[r²SCAN's bands fitted to HSE06's (with spin-orbit coupling)] Ag2ZnGeTe4 in I-4: bandgap of the input band structure (HSE06 with SOC) = 0.86 eV
[G0W0 from r²SCAN (with r²SCAN's spin-orbit coupling added)] ZrSnS3 in Pnma: computed G0W0+SOC direct band gap = 1.54 eV, computed direct QP gap minus fundamental QP gap (G_0W_0, SOC included) = 0.00 eV
[r²SCAN] ZrCeSrBaO6 in P21, no. 4: crystallographic density Dx = 5.93 g cm⁻³, formation energy with respect to competing phases = 33 meV atom⁻¹, cohesive energy = 6.54 eV/atom
[r²SCAN+rVV10] NbY3O in Pm-3m, no. 221: ΔEf = -1.08 eV/atom
[r²SCAN] Al2Zn3Ag4 in P-1, no. 2: magnetic moment = 0.00 Bohr magnetons per atom
[r²SCAN+rVV10] ikunolite (Bi4S3) in R-3m, no. 166: Λ50 at 300 K (phonon BTE, r2SCAN) = 13.8 nm, four-phonon scattering fraction for heat-carrying modes at 300 K from the Boltzmann transport equation with r2SCAN = 14.0 %
[Boltzmann equation in r²SCAN+U] 3R-FeCuO2 (remark: without scattering by spins): lattice thermal conductivity anisotropy κ_max/κ_min at 300 K (r2SCAN+U, BTE) = 1.90, smallest principal value of the lattice thermal conductivity tensor at 300 K from the Boltzmann transport equation with r²SCAN+U = 17.14 W/mK, r2SCAN+U direction-averaged lattice thermal conductivity κL at 300 K = 22.28 W/mK [lab value: thermal conductivity 8.6 W/(m K) (301 K)]
[r²SCAN+rVV10 with the gap of HSE06, with independent particles] wurtzite-stannite ZnCu2GeS4 in Pmn21, no. 31: largest principal refractive index in the long-wavelength limit = 2.68, oscillator energy in the single-oscillator model of refractive index dispersion = 5.1 eV
[r²SCAN+rVV10] La3MgBi5 in P63/mcm, (11-20) surface: γ_surf = 0.73 J/m²
[Boltzmann equation in r²SCAN, with Cl's mass set to 88] Sr2CN2Cl2 in C2/m, no. 12, temperature: 300, mass of: Cl, mass: 88.0: relative coherence contribution to the lattice thermal conductivity at 300 K (BTE, r2SCAN, one element's mass changed) = 3.92 %, Γ_4ph/Γ_total of heat-carrying phonons at 300 K (r2SCAN, BTE, mass of one element changed) = 12.9 %, mean free path above which phonons carry half of the heat at 300 K (Boltzmann transport equation, r²SCAN, altered mass for one element) = 21.5 nm, κph,a (300 K, r2SCAN BTE, modified mass for one atomic species) = 3.59 W/mK, κL along b at 300 K (r2SCAN, phonon BTE, modified mass for one element) = 3.25 W/mK, κL along c at 300 K (r2SCAN BTE, mass of one atomic species changed) = 2.83 W/mK
[Boltzmann equation in r²SCAN] CaSr5O6 in C2/m, no. 12: ratio of largest to smallest principal lattice thermal conductivity at 300 K from the phonon Boltzmann equation at the r²SCAN level = 1.17, worst-direction phonon thermal conductivity kph at 300 K (Boltzmann transport, r2SCAN) = 6.05 W/mK, r2SCAN average phonon linewidth-to-frequency ratio at 300 K = 3.1 %, orientation-averaged phonon thermal conductivity at 300 K from r²SCAN Boltzmann transport calculations = 6.62 W/mK
[r²SCAN] PbMg2O4 in Pbam: ΔEf = -2.00 eV/atom
[r²SCAN] Ag7Cs3 in Cmmm, no. 65: crystallographic density Dx = 6.32 g cm⁻³, formation energy with respect to competing phases = 47 meV atom⁻¹, cohesive energy = 2.17 eV/atom, density of states at the Fermi level = 0.30 per eV per atom
[r²SCAN+rVV10] AlBaGeF in P4/nmm, no. 129: shear modulus = 32 GPa, Young's modulus of elasticity = 81 GPa
[r²SCAN] ScY7O12 in C2/c, no. 15: crystallographic density Dx = 4.91 g cm⁻³, formation energy with respect to competing phases = 14 meV atom⁻¹, cohesive energy = 7.21 eV/atom
[r²SCAN] YFe5B2 in P4/mmm: V/N = 12.6 Å^3/atom